Simulation summary

As measured, unstrained Ge (Fd-3m) has a volume of 22.63 Å³/atom (298 K, diffraction). rSCAN predicts that 4H-Ge (space group P63/mmc) (-1.5% biaxial strain in the (0001) plane) has an atomic volume of 22 Å³ per atom.
TPSS predicts that ordered InP0.5As0.5 (space group P-4m2) has a calculated Eg of 0.3 eV.
LDA gives AgZn (space group R-3m) (remark: doubtful) an average electron speed at the Fermi level of 11.90 10⁵ m/s.
PBE+U predicts that NaCrMo2O8 (space group C2/c) has a maximum atom-resolved spin moment of 2.900 μ_B.
Measurements on MgCl2 (R-3m) find a volume of 21.88 Å³/atom (diffraction). LDA predicts that α-MgCl2 (space group R-3m) has an atomic volume of 21 Å³ per atom.
MEAM (force field) predicts that MnFe2Ni3 (space group Pmma) (-1.5% strain applied along the [001] axis) has an atomic volume of 12 Å³ per atom.
GW (G0W0 from PBE) predicts that wurtzite GeC (space group P63mc) (started as wurtzite) has a calculated Eg^dir of 3.873 eV.
PBE+D3(BJ) predicts that WMoSe2Te2 (space group P-6m2) (-0.75% biaxial strain in the (0001) plane) (remark: doubtful) has an electron band mass of 0.43 m_e.